DFT results

FeCo2Ga in Fm-3m was studied in r2SCAN, where its heat of formation equals -0.28 eV per atom. When it is measured, the formation enthalpy is -103 kJ/mol (give or take 0.027, at 298 K, by direct synthesis calorimetry).
Mo3S4Se2 in #8 was studied in GW (G0W0@HSE06), where its theoretical smallest direct gap equals 1.877 eV.
Within rSCAN, TiMn2Cd in P4/mmm (remark: doubtful) is found to have a DOS within ~0.2 eV of EF of 0.671 states/eV per atom, an average vF of 2.776 10⁵ m/s, a spin polarization P close to the Fermi level of -70.42 % and a maximum site-projected spin moment of 2.936 μB.
Within vdW-DF2, Mg6S5Se in C2/m is found to have a mean atomic volume of 19.1 Å^3/atom.
Li2CdTe2 in #11 (at a pressure of 1 GPa) was studied in r2SCAN, where its electron band mass equals 0.33 m0.
FeRhPt4 in #38 (lattice fixed to that of FeRhNi4) was studied in mBEEF, where its magnetic moment equals 0.69 μ_B/atom.
Within PBEsol, Na2AlF5 in Immm (on the lattice of Ag2AlF5) is found to have a modulus of rigidity (Hill average) of 25.73 GPa, an E_VRH of 63.85 GPa, a νH of 0.241, an aggregate compressional wave velocity VP of 5.253 km/s and a polycrystalline transverse sound velocity of 3.071 km/s.
Ca2RuSbO6 in #12 (lattice fixed to that of Ca2RuBiO6) was studied in r2SCAN, where its magnetic moment equals 0.10 μ_B/atom.